First-principles data

| formula | space group | case | theory | remark | V/N [A^3/atom] | expt. |
|---|---|---|---|---|---|---|
| AgCuIn2Se4 | I-4 | at 4 GPa | DFT-PBEsol | - | 24.2 | - |
| MoS3 | P63 | - | SG4 | - | 19.8 | - |
| Cu2TlAlSe3S | P1 | - | DFT-r2SCAN | - | 22.7 | - |
| InAlO3 | R32 | - | DFT-PBEsol | - | 10.6 | - |
| SiGe | Fmmm | at 3 GPa | Tersoff (force field) | doubtful: it relaxed to a cell whose proportions differ from the given one's by over 8% | 21.7 | - |
| L11 AuCu | - | - | PET-OMAD-S (machine-learned potential) | - | 14.5 | AuCu (P4/mmm): volume 14.39 Å³/atom (diffraction) |
| In3AlP2Sb2 | Pmm2 | - | PET-MAD-S 1.6 (machine-learned potential) | - | 28.6 | - |
| Ba2V2Se2OF2 | I4/mmm | - | DFT (LDA) | not the ground state; doubtful: it relaxed to a cell whose proportions differ from the given one's by over 8% | 17.0 | - |
| YbPdLi4 | F-43m | - | MACE-MPA-0 (machine-learned potential) | - | 18.4 | - |
| SrLu2O4 | Fd-3m | - | DFT-PBEsol | - | 15.6 | - |
| In3Al2GaSb6 | C2/m | - | PET-OMat-S (machine-learned potential) | - | 26.6 | - |
| HfNbMo2 | Pm | - | DFT (LDA) | - | 16.6 | - |
| cubic perovskite BaNbO3 | - | - | DFT-HSE06 | - | 13.6 | volume 13.18 Å³/atom (diffraction) |
| Ca2CoO3 | P-3m1 | - | DFT-PBEsol | - | 11.8 | Ca2CoO3 (Cm): volume 19.71 Å³/atom (diffraction) |
| LaAg3Al2 | P6/mmm | - | DFT-PBEsol | - | 19.7 | volume 20.21 Å³/atom (diffraction) |
| HfSi5C4Ge2 | P3m1 | - | DFT-r2SCAN | - | 14.1 | - |